{"formula": "LiV₄O₄F", "sg": "I4/m, No. 87", "xc": "r2SCAN+U", "volume [Å³ per atom]": 10}
{"formula": "V₂Mn₂C₃", "sg": "R3̄m, No. 166", "xc": "r2SCAN", "volume [Å³ per atom]": 9}
{"formula": "spinel ZnAl₂S₄", "xc": "r2SCAN", "volume [Å³ per atom]": 18, "measured": "volume 17.88 Å³/atom (diffraction)"}
{"formula": "ordered GeSe₀.₅S₀.₅", "sg": "P2₁/m, No. 11", "xc": "rev-vdW-DF2", "volume [Å³ per atom]": 22}
{"formula": "ThTe₂", "sg": "Pnma, No. 62", "xc": "PBEsol", "volume [Å³ per atom]": 30}
{"formula": "Mg₃FeInN₄", "sg": "P3m1, No. 156", "xc": "r2SCAN", "volume [Å³ per atom]": 12}
{"formula": "Mn3GaN", "sg": "Pm-3m", "xc": "r2SCAN", "volume [Å³ per atom]": 13, "measured": "volume 11.85 Å³/atom (diffraction)"}
{"formula": "Cu₅InSe₄", "sg": "P1, No. 1", "xc": "r2SCAN+rVV10", "volume [Å³ per atom]": 20}
{"formula": "CoSbO₄", "sg": "P2₁/c, No. 14", "xc": "r2SCAN+U", "volume [Å³ per atom]": 11}
{"formula": "PtGe₂O₆", "sg": "P4₂/mnm, No. 136", "case": "spin polarisation off", "xc": "r2SCAN", "volume [Å³ per atom]": 10}
{"formula": "InVO₃", "sg": "C2, No. 5", "xc": "r2SCAN+U", "volume [Å³ per atom]": 12}
{"formula": "Sc₂RhIr₄AlB₂", "sg": "P4/mbm, No. 127", "xc": "r2SCAN", "volume [Å³ per atom]": 13}
{"formula": "ScWGe2", "sg": "Pnma", "xc": "r2SCAN", "volume [Å³ per atom]": 17}
{"formula": "Fe3Sn", "sg": "Pm-3m", "xc": "r2SCAN", "volume [Å³ per atom]": 14, "measured": "Fe3Sn (P63/mmc): volume 13.98 Å³/atom (diffraction)"}
{"formula": "CuZr₂O₅", "sg": "P2₁2₁2₁, No. 19", "xc": "r2SCAN", "volume [Å³ per atom]": 12}
{"formula": "LaYGa₂O₆", "sg": "I4₁, No. 80", "xc": "r2SCAN", "volume [Å³ per atom]": 13}
{"formula": "PtSi2P4", "sg": "P21/c", "xc": "r2SCAN+rVV10", "volume [Å³ per atom]": 17}
{"formula": "Th₃P₂N₂", "sg": "R3̄m, No. 166", "xc": "r2SCAN", "volume [Å³ per atom]": 22}
{"formula": "InMoO₆", "sg": "P1̄, No. 2", "xc": "r2SCAN+rVV10", "volume [Å³ per atom]": 15}
{"formula": "CuBeAlWN₄", "sg": "I4̄, No. 82", "xc": "r2SCAN", "volume [Å³ per atom]": 10}
{"formula": "Sr₂RhCu₂", "sg": "Immm, No. 71", "xc": "r2SCAN", "volume [Å³ per atom]": 22}
{"formula": "CuIrO3", "sg": "P-1", "xc": "r2SCAN", "volume [Å³ per atom]": 10}
{"formula": "BiHg3Se3SBr", "sg": "P63mc", "xc": "r2SCAN+rVV10", "volume [Å³ per atom]": 27}
{"formula": "ordered Ba₀.₅Ca₀.₅S", "sg": "R3̄m, No. 166", "xc": "r2SCAN", "volume [Å³ per atom]": 28}